Ag3Mn(102) (P4/mmm) / DFT (r2SCAN) / surface energy γ 1.05 J/m2
AgPd(10-11) (P6_3/mmc) / DFT (r2SCAN) / surface energy γ 1.32 J/m2
AlNiSi (F-43m) / DFT-PBEsol / electron-phonon-coupling-weighted log-average phonon energy 26.6 meV / intrinsic London penetration depth 31 nm / ξ_0 (clean limit) 7596 nm / λ⟨ω²⟩ 350 meV²
Hg4Cd4PoTe7 (F-43m) / HSE06 with spin-orbit coupling / momentum-space separation Δk of the Weyl nodes nearest the Fermi energy from HSE06 0.00 Å⁻¹ / log₁₀(n_e/cm⁻³) at 300 K from HSE06 17.2
Bi3Sb4 (R-3m) / r2SCAN+D4 / theoretical E_gap 0.00 eV
SnMgAg2S4 (I-4) / r2SCAN+rVV10 / bulk modulus B_0 60 GPa
antimony(III) telluride (Pnma) / r2SCAN+rVV10 / heat of formation -0.10 eV per atom [experimental value: Sb2Te3 (rhombohedral, R-3m): formation enthalpy -56.5 kJ/mol, or -0.117 eV/atom (298 K)]
wurtzite-derived Zn2PN3, temperature: 300 / Boltzmann equation in r2SCAN / r2SCAN direction-averaged lattice thermal conductivity κ_L at 300 K 30.1 W/m·K / lattice thermal conductivity along the least conductive direction at 300 K (BTE, r2SCAN) 27.67 W/m·K / lattice thermal conductivity anisotropy ratio κ_max/κ_min at 300 K (BTE, r2SCAN) 1.23 / mean relative phonon linewidth at 300 K (BTE, r2SCAN) 1.04 % / relative coherence contribution to the lattice thermal conductivity at 300 K (BTE, r2SCAN) 0.65 %
potassium ferrate(V) (P2_12_12_1) / r2SCAN+U / heat of formation -1.53 eV per atom
Cu3Tb3Sb4 (I-43d) / DFT (r2SCAN) / static ε_r 30.4
PtMnO4 (Pnc2) / r2SCAN+U / heat of formation -1.25 eV per atom
Bi3InPt4 (P-6m2) / DFT (r2SCAN) / shear modulus μ 36 GPa / elastic modulus (E) 98 GPa
yttrium niobate (P2/c) / hybrid DFT (HSE06) / theoretical E_gap 4.97 eV [experimental value: YNbO4 (C2/c): optical gap 4.4 eV (at an unstated temperature, from Tauc plots of transmittance, on a single crystal)]
Pd2BeS3 (P-4m2) / DFT (r2SCAN) / net magnetization 0.00 Bohr magnetons per atom
CdNi (Fd-3m) / DFT (r2SCAN) / density 9.33 g/cc / decomposition energy (negative if stable) 15 meV per atom / crystal binding energy relative to isolated atoms 2.87 eV per atom / density of states at the Fermi energy 0.59 per eV per atom
AgPa3N4S2 (R3m) / hybrid DFT (HSE06) / theoretical E_gap 2.39 eV
Ti3Ta2V4WO20 (Cmmm) / r2SCAN+U / bulk modulus B_0 230 GPa
Be4MgSe5 (I-4), temperature: 300 / r2SCAN+rVV10 / κ_L along c at 300 K (r2SCAN-BTE) 28.10 W/m·K
Mo4S7 (Pm) / hybrid DFT (HSE06) / theoretical smallest direct gap 0.06 eV
TaHfN (P4/nmm) / Ziman's formula (on r2SCAN's electron-phonon coupling, with PBEsol's spin-orbit correction) / relative increase in electron-phonon resistivity with temperature at 300 K in r²SCAN (spin-orbit correction included, if any) 0.393 % per K
cubic Laves phase Cr2Zr, start: r²SCAN / G₀W₀@r2SCAN / hot-electron lifetime at 2 eV (G0W0) 6.8 fs / hot-electron inelastic mean free path at 2 eV calculated with G0W0 1.5 nm / quasihole lifetime at 2 eV from one-shot GW 3.8 fs / G0W0 hole inelastic mean free path at 2 eV 0.7 nm / hot-electron inelastic mean free path at 5 eV calculated with G0W0 0.6 nm
Sn3Zn2O8 (C2/m) / r2SCANh / theoretical smallest direct gap 3.11 eV / theoretical band gap with SOC 2.96 eV / density 6.41 g/cc / decomposition energy (negative if stable) 88 meV per atom
Zr2YN3 (P4/mmm), spin-orbit: if heavy / linear response in r2SCAN / electron-phonon coupling strength 0.81
InLaBa3P4 (P-43n), temperature: 300 / DFT (r2SCAN) / lattice contribution to the thermal conductivity at 300 K, maximized over direction (Boltzmann equation, r2SCAN functional) 0.59 W/m·K / directionally averaged lattice thermal conductivity κ_l at 300 K for a monoisotopic composition (Peierls–Boltzmann equation, r2SCAN) 0.59 W/m·K / fractional four-phonon contribution to the inverse lifetime of heat-carrying phonons at 300 K from Boltzmann transport theory at the r2SCAN level 10.6 % / phonon mean free path at 50% cumulative lattice thermal conductivity at 300 K (BTE, r2SCAN) 22.5 nm / lattice thermal conductivity κ_a at 300 K from r2SCAN BTE calculations 0.59 W/m·K / b-axis lattice thermal conductivity at 300 K from the Boltzmann transport equation with r2SCAN 0.59 W/m·K
ordered CdSb0.5As0.5(001) (Pca2_1) / r2SCAN+rVV10 / surface energy γ 0.58 J/m2
HfCu4Si2 (P42/mnm) / the Boltzmann equation for a metal (r2SCAN, scaled by Ziman's formula, with PBEsol's spin-orbit correction) / r2SCAN Ziman electron-phonon resistivity at 77 K, SOC-corrected where applicable 3.02 μΩ·cm
CrSiS3 (C2/m) / r2SCAN+rVV10 / theoretical smallest direct bandgap minus fundamental bandgap of an isolated layer 0.11 eV / ionisation energy of a free-standing layer 6.33 eV / work function difference ΔΦ between the two faces of a free-standing layer 0.00 eV / theoretical band gap increase from bulk to freestanding monolayer 0.27 eV / areal magnetization of an isolated monolayer 0 μB per nm²
WMg3O6 (P2_1/c) / r2SCAN+U / bulk modulus B_0 155 GPa
HfSn(BO3)2 (P-1) / DFT (r2SCAN) / decomposition energy (negative if stable) 62 meV per atom
MgZn2O3 (Cmc21), temperature: 300 / Boltzmann equation in r2SCAN / average κ_L at 300 K (BTE, r2SCAN) 26.18 W/m·K / lattice thermal conductivity along the least conductive direction at 300 K (r2SCAN) 24.0 W/m·K / lattice thermal conductivity anisotropy ratio κ_max/κ_min at 300 K (BTE, r2SCAN) 1.24 / mean relative phonon linewidth at 300 K (BTE, r2SCAN) 0.95 % / relative coherence contribution to the lattice thermal conductivity at 300 K (BTE, r2SCAN) 0.82 %
ScCaC (R3m), spin-orbit: if heavy / DFT (r2SCAN) / r2SCAN square-wire resistivity ρ (w = 8 nm, T = 300 K, any SOC correction included) 40.5 μΩ·cm
Ta4IrSi3 (I4/mcm) / DFT-PBEsol / bulk modulus B_0 235 GPa